Calculated properties

LiCd2InSe4 in I-42m / PBEsol / hole conductivity effective mass (directional harmonic mean) 0.303 m₀ / G_VRH 14.08 GPa / Young's modulus (Voigt–Reuss–Hill average) 37.88 GPa / C11 50.75 GPa / C12 34.48 GPa
Y5SiS4 in I4/m / HISS / average volume per atom 21.8 Å3/atom
In3LuSr2O8 in R-3m / MACE-MPA-0 (machine-learned potential) (remark: without LO-TO splitting) / maximum zone-center phonon frequency (no LO-TO splitting) 551 cm-1
AgCo4Ti5 in P4/mmm, +1.5% axial strain in the [110] direction / PBEsol / average volume per atom 13.5 Å3/atom
Ni7W in I4/mmm / HSE06 / calculated band-gap energy 0.00 eV
B1 RbF, +1% axial strain in the [110] direction / GW (G0W0@PBEsol) / calculated Eg^dir 9.148 eV [measured: unstrained RbF (Fm-3m): band gap 10.3 eV]
Ni3Mo in P63/mmc / optB88-vdW / formation energy -0.05 eV per atom
UO2Br in Cmcm / HSE06+D3(BJ) / magnetization M 0.25 μB/atom
NiCoAs in F-43m / MACE-MPA-0 (machine-learned potential) / Debye temperature ΘD from the average sound velocity 369.4 K
Ni4PdPtMn2 in Pmm2 / optB88-vdW+SOC / electronic density of states near the Fermi level (within about 0.2 eV) 0.956 states/eV per atom / largest local magnetic moment (spin contribution) 3.397 Bohr magnetons / maximum magnitude of the site-projected orbital moment 0.059 Bohr magnetons
ZnNiAs in P4/nmm / PBEsol / average volume per atom 14.1 Å3/atom
Mo2TiWTe8 in Imm2, -2.4% axial strain in the [010] direction / rev-vdW-DF2 / average volume per atom 25.1 Å3/atom
PbBa2Te3 in P-3m1 / HLE16 / calculated band-gap energy 2.49 eV
AuAgLa2O4 in P-1, under uniaxial strain of +2% in the [010] direction, other dimensions fixed / DD-r2SCANH / calculated Eg^dir 3.481 eV
Y6Te2S in C2/m / MS0 (remark: doubtful: the cell's symmetry or starting geometry may have kept it from a lower structure) / electronic density of states near the Fermi level (within about 0.2 eV) 1.046 states/eV per atom
Hg3SSe2 in P3m1, +1% axial strain in the [0001] direction / PBEsol / average volume per atom 27.9 Å3/atom